Computed values

SnCa₆O₈ (space group Fm-3m), hydrogen-on-oxygen substitution (6-fold site), 1 of 16 replaced; HSE (remark: doubtful); net spin moment of the cell: 0.500 μB; largest spin moment on one atom: 0.028 μB
Zn₃Cu₂PtHf₃ (space group P-62m), (10-10) face, thickness t = 5.9 Å; r²SCAN; surface energy: 2.27 J/m²
RuNiLa₂O₆ (space group P2₁/c); r²SCAN; lattice constant a: 5.539 Å; lattice constant b: 5.614 Å; lattice constant c: 9.611 Å; density: 7.194 g/cm³; mean distance to the nearest neighbour: 2.080 Å; β of the conventional cell: 124.5 ° [lab value: a = 5.564, b = 5.596 Å (powder XRD, on the paper's own axes)]
SnSi₅C₄Ge₂ (space group Pmm2), neutral germanium antisite on the tin site, 48-atom supercell, referenced to the pure elements; r²SCAN; formation energy: -0.65 eV